trigonal Al4Ga2P3As3 (P3m1) was studied in DFT-r2SCAN, where its lowest optical phonon at the zone centre (negative if imaginary) equals 48.33 cm⁻¹, its mean lattice thermal conductivity at 300 K equals 43.12 W/(m K), its lattice thermal conductivity across the c axis at 300 K equals 50.40 W/(m K) and its mean lattice thermal conductivity at 300 K with a single isotope of each element equals 43.79 W/(m K). In the lab, SiSe2 (bulk chain structure of edge-sharing tetrahedra, Ibam) at ambient pressure shows a highest zone-centre phonon of 515 cm⁻¹ (Raman). SiSe2 (I-42d) (at 6 GPa) was studied in DFT-PBEsol (remark: without LO-TO splitting), where its highest zone-center phonon frequency equals 459 cm⁻¹. Within DFT-r2SCAN, orthorhombic Ga4Ag2YCa (Amm2) is found to have a formation energy of -0.47 eV per atom. tetragonal Cu2Ru4NbTa (I4/mmm) was studied in SevenNet-0 (machine-learned potential), where its bulk modulus equals 234 GPa. hexagonal IrRu2 (P63/mmc) was studied in DFT-r2SCAN, where its volume equals 13.7 Å³ per atom. Within DFT (LDA), ZrS2 (R-3m) is found to have a lowest optical phonon at the zone centre (negative if imaginary) of 27.17 cm⁻¹. Within DFT-r2SCAN, rhombohedral ordered Sc0.5In0.5N (R-3m) (at 3 GPa) is found to have a lattice constant a of 3.250 Å, a lattice constant c of 15.61 Å, a density of 6.551 g/cm³, a mean distance to the nearest neighbour of 2.267 Å, a shortest distance from N to its first shell of neighbours of 2.251 Å and a longest distance from N to its first shell of neighbours of 2.317 Å. Within rVV10, trigonal TiZr2Te6 (P-3m1) is found to have a lowest optical phonon at the zone centre (negative if imaginary) of 21.93 cm⁻¹. Within DFT-r2SCAN, trigonal CGe12Si3 (P3m1) is found to have a formation energy of 0.18 eV per atom. When ZrCo (Pm-3m) is measured, the formation enthalpy is -71.6 kJ/mol (298 K, direct synthesis calorimetry). CsCl-type ZrCo was studied in MACE-MPA-0 (machine-learned potential) (remark: not the ground state), where its formation energy equals -0.28 eV per atom. Within r2SCAN+D3(BJ), rhombohedral VMo2C2 (R-3m) is found to have a density of states within about 0.2 eV of the Fermi level of 0.520 states/eV per atom. Within PET-OMat-S (machine-learned potential), α-iron disilicide (-2.4% biaxial strain in the (001) plane, other dimensions held) (remark: without LO-TO splitting) is found to have a highest zone-center phonon frequency of 559 cm⁻¹. Within DFT-r2SCAN, cubic dicobalt silicide (Co2Si) (Fm-3m) is found to have a lowest optical phonon at the zone centre (negative if imaginary) of 240.3 cm⁻¹. cubic GaFe2Ge (Fm-3m) was studied in DFT-r2SCAN, where its lowest optical phonon at the zone centre (negative if imaginary) equals 175.0 cm⁻¹. Within rVV10, trigonal WTaS2Se2 (P3m1) is found to have a lowest optical phonon at the zone centre (negative if imaginary) of 19.20 cm⁻¹. Within DFT-r2SCAN, orthorhombic InAl4P3Se3 (Pmm2) (remark: without LO-TO splitting) is found to have a highest zone-center phonon frequency of 458 cm⁻¹.